Calculated properties

[DFT-PBE] ordered Sn0.5Si0.5O2 (C2, no. 5), biaxially strained by +2.4% in the (010) plane: average volume per atom = 19 Å3/atom
[DFT-PBEsol] rock-salt PbSe (Fm-3m, no. 225): average volume per atom = 28 Å3/atom [lab value: volume = 28.45 Å³/atom (120 K, diffraction)]